First-principles data

At the r²SCAN level, Li3Pt2Cu3Au4 (P4/mmm) shows a ρ of 13.65 g/cm^3, an E_compound − E_competing phases of 15 meV per atom, an atomisation energy per atom of 3.81 eV per atom and a total DOS at the Fermi energy of 0.30 per eV per atom. At the r2SCAN+rVV10 level, CsAuSe3 (C2/c, monoclinic) shows a mean atomic volume of 31.0 A^3/atom. Measurements on it find a volume of 31.67 Å³/atom (diffraction). At the r2SCAN+rVV10 level, CsRbNaSb (F-43m) shows a ΔEf of -0.54 eV per atom. According to r²SCAN, Lu2ZnMnO6 (P21/c, monoclinic) has an incompressibility of 197 GPa. According to r2SCAN+rVV10, KAgHgTeSe (Cmc21, orthorhombic) has a net magnetization of 0.00 μB per atom. According to r²SCAN, AgSiBTe4 (I-4) has a net magnetization of 0.00 μB per atom. According to r2SCAN+U, CaNiPd3O8 (R-3m, rhombohedral) has a ΔEf of -1.16 eV per atom. At the r²SCAN level, K3TaSe6 (P1) shows a mean atomic volume of 32.6 A^3/atom. According to HSE06, KNaTe (P63/mmc, hexagonal) has a calculated smallest direct band-gap energy Eg,dir of 2.45 eV. At the r²SCAN level, Ti2Fe3Si (R-3m, rhombohedral) shows a calculated energy gap of 0.00 eV. According to r²SCAN, RuBe (P63/mmc) has a ρ of 8.58 g/cm^3, an atomisation energy per atom of 5.24 eV per atom and a total DOS at the Fermi energy of 0.67 per eV per atom. According to r²SCAN, GdMgSn (I4/mmm, tetragonal) has a maximum magnetic moment on an individual atom of 7.21 μB, a volume magnetization μ0M of 0.00 T, an absolute DOS spin polarization at EF of 0.0 % and an energy of the lowest non-ferromagnetic order relative to the ferromagnetic state of -25 meV per magnetic atom.